Calculated properties

Cu in Fm-3m by DFT-r2SCAN → density of states within about 0.2 eV of the Fermi level 0.291 states/eV per atom, mean Fermi velocity 11.39 10⁵ m/s
GeSi2N4 in Pm, (100)-plane biaxial strain: -0.8% by DFT-PBE → mean electron effective mass 0.40 m_e
ZrNbFe2 in Amm2 by PET-OMat-S (machine-learned potential) (remark: doubtful: it relaxed to a cell whose proportions differ from the given one's by over 8%) → lowest optical phonon at the zone centre (negative if imaginary) 136.0 cm⁻¹
niobium phosphide in I41md, under 2.5 GPa pressure by optB88-vdW → lowest optical phonon at the zone centre (negative if imaginary) 177.9 cm⁻¹
AlIn2ScO6 in P-6m2 by MACE-MPA-0+D3(BJ) (machine-learned potential) → bulk modulus 165 GPa
Mg3Sr3N4 in P2/m, cell parameters taken from Ca3Mg3N4 by DFT-PBEsol (remark: doubtful) → density of states within about 0.2 eV of the Fermi level 0.021 states/eV per atom
Zn3WN4 in P21 by MACE-MPA-0 (machine-learned potential) → volume 12.9 Å³/atom
CoMoSiGe in Pmm2 by PET-OMat-S (machine-learned potential) (remark: without LO-TO splitting) → highest zone-center phonon frequency 375 cm-1
gamma-silicon nitride by non-SCC DFTB (tight binding) → energy relative to the P63/m structure 727.2 meV/atom
NiCo4Fe5 in P4/mmm, (001)-plane biaxial strain: -1% by EAM (force field) → volume 11.4 Å³/atom
NbSbO5 in Cc, (001)-plane biaxial strain: -1.6% by DFT-PBE → volume 12.0 Å³/atom
Na2Co2O3 in P21/c by DFT-r2SCAN → largest spin moment on one atom 2.490 μB
FeMnBa4O6 in Cc by DFT-r2SCAN → largest spin moment on one atom 4.260 μB
LiMg2Ag in Fm-3m by DFT-PBE → volume 18.6 Å³/atom
W2MoO9 in Cmmm by PW91 → theoretical band gap 0.20 eV
Al2BiVO6 in R3, cell parameters taken from ScBiAl2O6 by DFT-PBEsol → net magnetic moment 0.20 μB/atom
SnGeSe4 in I-4, -0.75% biaxial strain in the (001) plane by MS2 → theoretical band gap 1.90 eV
iron(II) chloride in P42/mnm by PBE+U (remark: not the ground state) → largest spin moment on one atom 3.594 μB; vs lab value: FeCl2 (rhombohedral, R-3m): ordered moment = 4.5 μB (for Fe, neutron diffraction)
Pd4SiGe in P-6m2 by PW91 → density of states within about 0.2 eV of the Fermi level 0.478 states/eV per atom
Cu2ZnSnO4 in P-3m1 by DFT-PBE → density of states within about 0.2 eV of the Fermi level 0.632 states/eV per atom
chalcopyrite NaPN2 in I-42d, -2.4% biaxial strain in the (001) plane, other dimensions held by DFT (LDA) → mean electronic relative permittivity 4.019, long-wavelength refractive index (mean over directions) 2.005, birefringence (extraordinary less ordinary index) 0.000
Sc3In2BN6 in P3m1 by DFT-PBEsol → mean electron effective mass 0.35 m_e
wurtzite cadmium sulphide by PET-OMAD-S (machine-learned potential) → shear modulus (Hill average) 16.61 GPa, Young's modulus (Hill average) 45.62 GPa, elastic constant C11 83.31 GPa, elastic constant C12 52.23 GPa, elastic constant C13 44.03 GPa, elastic constant C33 94.25 GPa; vs lab value: shear modulus = 15 GPa (hexagonal, 293 K, polycrystal average from single-crystal data), Young's modulus = 42 GPa (hexagonal, 293 K, polycrystal average from single-crystal data), C11 = 90.7 GPa, C12 = 52.1 GPa (hexagonal (6mm), single crystal), C13 = 47.9 GPa, C33 = 93.8 GPa (hexagonal, class 6mm)
Zr3Si3N8 in R-3m by DFT-PBEsol → lattice constant a 5.879 Å, lattice constant c 15.18 Å, density 5.153 g/cm³, mean distance to the nearest neighbour 1.972 Å
PtRhO4 in Pmmm, (001)-plane biaxial strain: +2.4% by DFT-PBE → longest distance from Rh to its first shell of neighbours 2.052 Å, strain normal to the (001) plane -1.282 %
silver niobium oxide in Pm-3m by DFT-PBEsol → volume 12.3 Å³/atom; vs lab value: AgNbO3 (Pbcm): volume = 12.15 Å³/atom (292 K, diffraction)
B2 ZnMn in Pm-3m by AM05+SOC → net magnetic moment 0.00 μB/atom
HfTi3O8 in Cm, at 5 GPa by GFN1-xTB (tight binding) (remark: doubtful) → hole mass (harmonic mean over directions) 2.894 m_e
GeZrO4 in P-4m2 by MACE-MPA-0 (machine-learned potential) (remark: without LO-TO splitting) → highest zone-center phonon frequency 670 cm-1; vs lab value: GeZrO4 (I41/a): highest zone-centre phonon = 802 cm⁻¹ (powder, Raman spectroscopy)
ZrAl2PbO6 in R32 by DFT-PBE → density 6.892 g/cm³, mean distance to the nearest neighbour 1.992 Å, lattice constant a 5.349 Å, lattice constant c 13.08 Å, mean distance from the Pb site to its 12 nearest neighbours 2.707 Å
AgBiNb2O7 in I-4m2, at 2.5 GPa by HSE06+D3(BJ)-ATM → theoretical band gap 2.36 eV
wurtzite indium(III) antimonide, (0001)-plane biaxial strain: -1.6% by MACE-MPA-0+D3(BJ) (machine-learned potential) → volume 34.0 Å³/atom; vs lab value: unstrained InSb (F-43m): volume = 34.12 Å³/atom (diffraction)